DFT-PBEsol gives orthorhombic Sn2Ge3Se2Te3 (space group Imm2) (under uniaxial strain of -1.5% in the [001] direction) a volume of 26.3 Å³ per atom. In the lab, unstrained SiC (51-layer polytype, R3m) shows a volume of 10.34 Å³/atom (diffraction). DFT-r2SCAN predicts that 51R-SiC (space group R3m) (+3.6% uniaxial strain along [0001]) has a volume of 10.6 Å³ per atom. DFT-r2SCAN gives tetragonal Ca2CuAgNiO2S2 (space group I-4m2) (remark: doubtful) a volume of 15.0 Å³ per atom. DFT-PBEsol gives orthorhombic niobium vanadium phosphide NbV2P (space group Cmcm) a volume of 13.8 Å³ per atom. DFT-PBEsol predicts that VW3C2N2 (space group P3m1) has a volume of 9.8 Å³ per atom. DFT-PBEsol gives TlCuBrI (space group P3m1) a volume of 34.0 Å³ per atom. r²SCAN+rVV10 gives cubic strontium titanium tin oxide Sr2TiSnO6 (space group Fm-3m) a volume of 12.5 Å³ per atom. PET-OMat-S (machine-learned potential) predicts that NpMn2Si2 (space group I4/mmm) (remark: doubtful: it relaxed to a cell whose proportions differ from the given one's by over 8%) has a volume of 15.1 Å³ per atom. In experiments on C34H42N6NiS4 (P-1), the volume is 10.96 Å³/atom (296 K, diffraction). rVV10 predicts that triclinic C34H42N6NiS4 (space group P-1) (remark: doubtful: the cell isn't fully relaxed) has a volume of 10.0 Å³ per atom. SevenNet-l3i5 (machine-learned potential) predicts that monoclinic sodium bismuth niobium selenide NaBi2NbSe6 (space group C2/m) has a volume of 29.5 Å³ per atom. DFT-r2SCAN gives tetragonal Ca6SnSiO2 (space group P4/mmm) a volume of 21.7 Å³ per atom. DFT-r2SCAN predicts that monoclinic Cu2B2SSe3 (space group C2) (42% unlike-species pairs, C2 ordering) has a volume of 16.2 Å³ per atom. DFT-PBEsol gives monoclinic calcium antimonide CaSb4 (space group P21/c) a volume of 34.9 Å³ per atom. DFT-PBEsol gives tetragonal intermetallic Ca5Al4Sn (space group P4/mmm) a volume of 25.2 Å³ per atom. rVV10 gives cubic Ne (neon) (space group Im-3m) (remark: doubtful: two programs disagree under rVV10) a volume of 16.9 Å³ per atom. Measurements on unstrained Mo (Im-3m) find a volume of 15.57 Å³/atom (diffraction). DFT-PBEsol predicts that Mo (molybdenum) (under uniaxial strain of +1.2% in the [001] direction) has a volume of 15.4 Å³ per atom. DFT-PBEsol gives tetragonal intermetallic Sr4CaCd (space group P4/mmm) a volume of 43.1 Å³ per atom. In the lab, RbAuS2O8 (P-1) shows a volume of 14.54 Å³/atom (diffraction). DFT-PBEsol predicts that triclinic RbAuS2O8 (space group P-1) has a volume of 15.2 Å³ per atom. In the lab, unstrained FeB4 (Pnnm) shows a volume of 7.28 Å³/atom (diffraction). DFT-PBEsol gives FeB4 (space group Pnnm) (-3% biaxial strain in the (001) plane) a volume of 6.8 Å³ per atom. DFT-PBEsol predicts that tetragonal HfSi3C2Ge2 (space group P-4m2) has a volume of 14.9 Å³ per atom. DFT-PBEsol predicts that monoclinic InAlPSb (space group P21/m) (under biaxial strain of +1% in the (001) plane) has a volume of 22.5 Å³ per atom. DFT-HSE06 predicts that trigonal Sr3Al3Si2SbO14 (space group P321) (under biaxial strain of -1.5% in the (0001) plane) has a volume of 12.5 Å³ per atom. SCAN+rVV10 gives tetragonal barium gallium oxide Ba2GaO4 (space group I4/mmm) a volume of 15.1 Å³ per atom. DFT (LDA) gives orthorhombic Ag2MgCl2Br2 (space group Cmmm) a volume of 22.4 Å³ per atom. PET-MAD-S 1.6 (machine-learned potential) predicts that trigonal magnesium tin chloride MgSnCl6 (space group P312) has a volume of 23.2 Å³ per atom. DFT-r2SCAN gives monoclinic lanthanum aluminum selenide LaAlSe2 (space group Cm) a volume of 25.2 Å³ per atom. In experiments on unstrained ScCuO2 (R-3m), the volume is 12.75 Å³/atom (diffraction). DFT-r2SCAN predicts that delafossite ScCuO2 (space group R-3m) (under biaxial strain of +4.5% in the (11-20) plane) has a volume of 13.6 Å³ per atom. DFT-r2SCAN gives tetragonal intermetallic CrCo7 (space group P4/mmm) (under biaxial strain of -3% in the (001) plane) (remark: doubtful) a volume of 10.9 Å³ per atom. DFT-PBEsol gives monoclinic GaAl5P4N2 (space group Cm) a volume of 16.6 Å³ per atom. DFT (LDA) predicts that tetragonal intermetallic MnCoFe2 (space group P4/mmm) (under uniaxial strain of +1.5% in the [001] direction) has a volume of 10.4 Å³ per atom. DFT-PBEsol predicts that orthorhombic intermetallic IrNi5CuPd (space group Immm) has a volume of 11.6 Å³ per atom. In the lab, ZnTe (F-43m) shows a volume of 28.08 Å³/atom (diffraction). bond-order (force field) gives hexagonal ZnTe (zinc telluride) (space group P63mc) (initial symmetry P63mc, configuration 1) a volume of 27.4 Å³ per atom.